Calculations on InCd₂KTe₄ in No. 121 with MACE-MPA-0 (machine-learned potential) yield a formation energy of -0.53 eV per atom.

Calculations on AuAgRu₄Y₆ in No. 139 with r2SCAN+SOC yield a volume of 20.8 Å³ per atom.

With r²SCAN, we obtain for CdHOBr in No. 186 (+3% biaxial strain parallel to (0001)) (remark: without LO-TO splitting) a highest zone-center phonon frequency of 3711 cm⁻¹.

Calculations on AlAu₂Zr in No. 71 with r2SCAN-L yield a density of states within about 0.4 eV of the Fermi level of 0.343 states/eV per atom.

With r²SCAN, we obtain for Ca2HgO3 in R-3m a computed band gap of 2.73 eV.

Calculations on Cs3RbAu2Bi2 in Pm with r²SCAN yield a formation energy of -0.55 eV per atom.

Calculations on InAl2AsSb2 in P3m1 with BEEF-vdW (remark: without LO-TO splitting) yield a highest zone-center phonon frequency of 316 cm⁻¹.

With PBEsol, we obtain for Co₃SnGe₂ in No. 191 (remark: without LO-TO splitting) a highest zone-center phonon frequency of 321 cm⁻¹.

With r²SCAN, we obtain for weberite-type TaY₃O₇ in No. 20 a lattice constant a of 7.506 Å, a lattice constant b of 10.49 Å, a lattice constant c of 7.431 Å, a density of 6.353 g/cm³ and a mean distance to the nearest neighbour of 2.092 Å. Measurements on it find a = 7.424, b = 10.476, c = 7.452 Å (diffraction, on the paper's own axes).

With PET-OMat-S (machine-learned potential), we obtain for Sn₂Ge₃Se₂Te₃ in No. 8 a formation energy of -0.21 eV per atom.

With WC, we obtain for NiAuO₂ in No. 166 a formation energy of -0.62 eV per atom.

Calculations on Mg2AuCu in P4/mmm with r2SCAN+rVV10 yield a formation energy of -0.34 eV per atom.

Calculations on Ir8PdPt in P4/m with PET-OMat-S (machine-learned potential) yield a shear modulus (Hill average) of 163.0 GPa, a Young's modulus (Hill average) of 414.7 GPa, a highest zone-centre vibration of the computed cell of 195.0 cm⁻¹, an energy of mixing from Ir4Pt and Ir4Pd in the I4/m structure of -0.668 meV/atom, a Poisson's ratio (Hill average) of 0.272 and a longitudinal speed of sound in a polycrystal of 5.000 km/s.

With PBEsol, we obtain for AuMgLiSe₂ in No. 49 a transverse speed of sound in a polycrystal of 1.398 km/s and an elastic Debye temperature of 167.5 K.

With MACE-MPA-0 (machine-learned potential), we obtain for Zn₃HgPb₂Te₆ in No. 156 (remark: without LO-TO splitting) a highest zone-center phonon frequency of 165 cm⁻¹.

Calculations on ZrBiCuS₄ in No. 74 (under 0.5 GPa pressure) with SevenNet-0 (machine-learned potential) yield a lowest optical phonon at the zone centre (negative if imaginary) of 32.95 cm⁻¹.

With PET-OMAD-S (machine-learned potential), we obtain for ordered Ga₀.₂Al₀.₈N in No. 87 a shear modulus (Hill average) of 197.9 GPa, a Young's modulus (Hill average) of 473.2 GPa, an elastic constant C11 of 472.4 GPa, an elastic constant C12 of 122.5 GPa, an elastic constant C13 of 177.8 GPa and an elastic constant C33 of 428.2 GPa.

With r²SCAN, we obtain for HgCs₂Se in No. 225 (remark: without LO-TO splitting) a highest zone-center phonon frequency of 77 cm⁻¹.

Calculations on CsCl-type cobalt monosilicide (under uniaxial strain of -0.5% in the [001] direction) with PBEsol yield a net magnetic moment of 0.24 μB per atom.

With r²SCAN, we obtain for Mg3Zr2Ru in P4/mmm a resistivity times mean free path, ρλ (along c) of 32.90 10⁻¹⁶ Ω m².

With r²SCAN, we obtain for AuHf₅ in No. 65 (remark: without LO-TO splitting) a highest zone-center phonon frequency of 152 cm⁻¹.

With HSEsol, we obtain for Ti₃Si in No. 221 a computed band gap of 0.00 eV.

Calculations on Cu2O in Pn-3m (at 4 GPa) with PBEsol (remark: without LO-TO splitting) yield a highest zone-center phonon frequency of 683 cm⁻¹. In experiments on Cu2O (cuprite, Pn-3m) at ambient pressure, the highest zone-centre phonon is 605 cm⁻¹ (single crystal, infrared reflectance with Kramers-Kronig transformation).

Calculations on tetragonal rutile tin dioxide (under uniaxial strain of -2% in the [001] direction) with MACE-MPA-0 (machine-learned potential) yield a volume of 12.5 Å³ per atom. In experiments on unstrained SnO2 (P42/mnm), the volume is 11.91 Å³/atom (diffraction).